Computed values

Y$_{2}$AlCoO$_{6}$ (space group P$\bar{6}$m2) by DFT-r2SCAN (remark: not the ground state) -> magnetic moment per atom 0.40 μB per atom
ordered KTa$_{0.5}$Nb$_{0.5}$O$_{3}$ (space group P4/mmm) by DFT-PBEsol -> effective mass of electrons 0.39 m_e
ordered SiS$_{0.25}$Se$_{1.75}$ (space group C2) by DFT-PBE -> hole eff. mass (directional harmonic avg.) 1.090 m_e
InAl3N3As (space group P3m1) by LAK -> theoretical VBM–CBM gap 0.00 eV
ordered In$_{0.5}$Ga$_{0.5}$N (space group P3m1), +0.5% [0001] uniaxial strain by DFT-PBE (remark: doubtful: the gap is so narrow that the bands may be crossed or inverted) -> theoretical VBM–CBM gap 0.10 eV [observed: In0.5Ga0.5N (alloy, wurtzite, P63mc): band gap = 1.75 eV (film, 295 K, optical absorption)]
ZnTe, -4.5% [110] uniaxial strain by DFT-PBEsol -> lowest Γ-point phonon frequency excluding acoustic modes (imaginary reported as negative) 184.8 1/cm
Cu by DFT-PBEsol -> bulk elastic modulus 166 GPa [observed: bulk modulus = 137 GPa (300 K)]
fluorite-type CoSi2 (space group Fm-3m), +1.2% biaxial strain in the (001) plane by GFN1-xTB (tight binding) -> strain energy 1.993 meV atom⁻¹, average in-plane stress (tensile positive) 1.924 GPa
ordered InGa$_{0.5}$Al$_{1.5}$PN$_{2}$ (space group P1), under biaxial strain of +3.6% in the (001) plane, other dimensions fixed by rev-vdW-DF2 (remark: doubtful) -> hole eff. mass (directional harmonic avg.) 0.301 m_e
GeSb2Se2Te2 (space group Imm2) by PET-OMAD-S (machine-learned potential) -> lowest Γ-point phonon frequency excluding acoustic modes (imaginary reported as negative) -75.57 1/cm
Ti$_{3}$InO$_{6}$ (space group R3) by SevenNet-l3i5 (machine-learned potential) -> lowest Γ-point phonon frequency excluding acoustic modes (imaginary reported as negative) 79.43 1/cm
GeSc$_{2}$Te$_{4}$ (space group I$\bar{4}$m2) by SCAN (remark: doubtful: it includes the strain energy of another functional's geometry) -> formation energy from the elements -0.89 eV per atom
Cu2O (space group Pn-3m) by CHGNet 0.3.0 (machine-learned potential) -> mean atomic volume 13.1 Å^3/atom [observed: volume = 12.97 Å³/atom (diffraction)]
ScAlO$_{3}$ (space group R3c), at 6 gigapascals by GW (G0W0@PBE) -> theoretical VBM–CBM gap 7.34 eV
Ti2NbMo3 (space group Cmmm) by MACE-MPA-0 (machine-learned potential) -> mean atomic volume 16.3 Å^3/atom
Bi$_{2}$Te$_{3}$, 2D form by HSE06@PBE -> ionization potential (IP) 5.69 eV
PbZrO$_{3}$ (space group P4mm), under biaxial strain of +3.6% in the (100) plane, other dimensions fixed by DFT-PBE (remark: doubtful) -> hole eff. mass (directional harmonic avg.) 0.650 m_e
half-Heusler ScNiBi by DFT-r2SCAN -> isotropic Poisson ratio (VRH) 0.245, v$_{L}$ (polycrystal) 4.559 km/s, transverse wave speed c$_{T}$ in a polycrystalline solid 2.648 km/s, θ$_{D}$^el 322.1 K
alpha-Si$_{3}$N$_{4}$, -2.4% uniaxial deformation along [11$\bar{2}$0], cell otherwise fixed by GFN1-xTB (tight binding) -> theoretical minimum vertical band gap 4.935 eV [observed: unstrained Si3N4 (P31c): optical gap = 5.6 eV (powder, diffuse reflectance edge)]
In$_{5}$AlN$_{5}$P (space group P3m1) by DFT (LDA) -> theoretical VBM–CBM gap 0.00 eV
wurtzite HgTe by WC -> bulk elastic modulus 42 GPa [observed: HgTe (4-coordinated): bulk modulus = 42.3 GPa]
WSe$_{2}$, 2D form, uniaxial ΔL/L$_{0}$ = +6% along the in-plane direction orthogonal to a shortest lattice vector by DFT (LDA) -> work function φ 5.10 eV
ordered Ba$_{0.5}$Ca$_{0.5}$HfO$_{3}$ (space group P4/mmm) by MACE-MPA-0 (machine-learned potential) (remark: without LO-TO splitting) -> highest-frequency Γ mode without LO–TO splitting 810 1/cm
InGa4AlN6 (space group P3m1) by SevenNet-l3i5 (machine-learned potential) -> Hill shear modulus 83.76 GPa, isotropic Young's modulus in the Voigt–Reuss–Hill (VRH) scheme 214.5 GPa, elastic tensor component C$_{11}$ 286.0 GPa, elastic tensor component C$_{12}$ 118.8 GPa, elastic tensor component C$_{13}$ 84.73 GPa, elastic tensor component C$_{33}$ 317.2 GPa
HfSnN$_{2}$F$_{2}$ (space group P$\bar{4}$m2) by GW (G0W0@PBEsol) -> theoretical minimum vertical band gap 2.792 eV
NaPb$_{3}$ (space group P4/mmm), (110)-plane biaxial strain: -1.5% by DFT (LDA) -> theoretical VBM–CBM gap 0.00 eV [observed: unstrained NaPb3 (cubic, Pm-3m): band gap = 0 eV (a metal, no gap)]
Mg4Zn4S5Se3 (space group R3m) by SevenNet-0 (machine-learned potential) -> lowest Γ-point phonon frequency excluding acoustic modes (imaginary reported as negative) 27.54 1/cm
Pd$_{3}$Ni$_{4}$ (space group R3m), ↑↓↑↓ spin stacking of (11$\bar{2}$0) planes by DFT-PBEsol -> highest spin moment of any atom 0.502 μ_B, E − E(FM start) 65.38 meV per Ni atom
GeBi$_{3}$SbTe$_{7}$ (space group P3m1) by DFT (LDA) -> theoretical minimum vertical band gap 0.297 eV
ScN (space group Fm-3m), on the lattice of TiN by DFT-PBE -> theoretical VBM–CBM gap 0.00 eV [observed: unstrained ScN (Fm-3m): band gap = 0.9 eV]
Ga3AlO6 (space group Cm), -3% biaxial strain in the (001) plane by GFN1-xTB (tight binding) -> mean atomic volume 10.6 Å^3/atom
AlCu (space group P4/mmm), -1% biaxial strain in the (110) plane by PET-OMAD-S (machine-learned potential) (remark: doubtful: it relaxed to a cell whose proportions differ from the given one's by over 8%) -> strain energy 2.071 meV atom⁻¹, average in-plane stress (tensile positive) -2.524 GPa